DFT results

## Cr4Ti5SiO18 (P-1)
r²SCAN+U results
maximum local magnetic moment: 2.40 μB
magnetic polarization J: 0.00 T
energy of the lowest non-ferromagnetic order relative to the ferromagnetic state: -7.4 meV per magnetic atom

## BiMnLaO (#129)
DFT-HSE06 results
maximum local magnetic moment: 4.42 μB
magnetic polarization J: 0.00 T

## MoZnO2 (#131)
r²SCAN+U results
maximum local magnetic moment: 2.04 μB
magnetic polarization J: 0.00 T
energy of the lowest non-ferromagnetic order relative to the ferromagnetic state: -433 meV per magnetic atom

## Pd2Cu3AgO6 (#53)
DFT-r2SCAN results
remark: the magnetic order is undecided
maximum local magnetic moment: 0.59 μB
magnetic polarization J: 0.08 T

## CoMn3N4 (Cmmm)
DFT-r2SCAN results
maximum local magnetic moment: 3.19 μB
magnetic polarization J: 0.00 T
abs(P(E_F)): 0.00 %
energy of the lowest non-ferromagnetic order relative to the ferromagnetic state: -57.8 meV per magnetic atom

## Co7O8 (#1)
r²SCAN+U results
remark: the magnetic order is undecided
maximum local magnetic moment: 2.72 μB
magnetic polarization J: 0.03 T
abs(P(E_F)): 4 %
energy of the lowest non-ferromagnetic order relative to the ferromagnetic state: -90 meV per magnetic atom

## L10 NiFe
OFR2 results
maximum local magnetic moment: 2.71 μB
magnetic polarization J: 1.76 T
abs(P(E_F)): 44 %
energy of the lowest non-ferromagnetic order relative to the ferromagnetic state: 93 meV per magnetic atom
experiment: NiFe (alloy, Fm-3m): ordered moment = 2.6 μB (for Fe, neutron diffuse scattering); NiFe (Fm-3m): saturation magnetisation = 1.6 T (nominal composition, typical value)

## IrFeMnSi (#129)
DFT-r2SCAN results
remark: the magnetic order is undecided
maximum local magnetic moment: 3.22 μB
magnetic polarization J: 0.00 T
abs(P(E_F)): 0.00 %
energy of the lowest non-ferromagnetic order relative to the ferromagnetic state: -2 meV per magnetic atom

## titanium dibromide (#194)
HSE06+D3 results
maximum local magnetic moment: 1.40 μB
magnetic polarization J: 0.00 T

## ordered Sr3.5Ca0.5Ta3VO12 (#155)
DFT-r2SCAN results
maximum local magnetic moment: 1.84 μB
magnetic polarization J: 0.09 T
abs(P(E_F)): 100 %
energy of the lowest non-ferromagnetic order relative to the ferromagnetic state: 10 meV per magnetic atom

## V4O9 (#62)
DFT-r2SCAN results
maximum local magnetic moment: 0.59 μB
magnetic polarization J: 0.16 T
abs(P(E_F)): 100 %
energy of the lowest non-ferromagnetic order relative to the ferromagnetic state: 4 meV per magnetic atom

## melilite-type V2CoK2O7
r²SCAN+U results
remark: the magnetic order is undecided
maximum local magnetic moment: 2.50 μB
magnetic polarization J: 0.18 T
energy of the lowest non-ferromagnetic order relative to the ferromagnetic state: 0.0 meV per magnetic atom